First-principles data

formula, space group, system, theory, volume [A^3/atom], experimental value
InAlP2, I-42d, +1.5% equibiaxial strain in (001), HISS+SOC, 22.9, -
Ti2ZrC3, Immm, -, DFT-HSE06, 11.0, -
MgLaNi2Sb2, P-3m1, -, DFT-r2SCAN, 20.2, -
InGaP2, R3m, -, GFN1-xTB (tight binding), 24.1, -
RbAg3Te2, P-3m1, -, DFT-PBEsol, 34.3, RbAg3Te2 (C2/m): volume = 28.47 Å³/atom (diffraction)
In5As4Sb, R3m, under 2 GPa, DFT-HSE06, 28.8, -
GdSnS, P4/nmm, -, DFT-r2SCAN, 28.9, -
Ru5Ge, P2/m, -, HISS, 13.4, -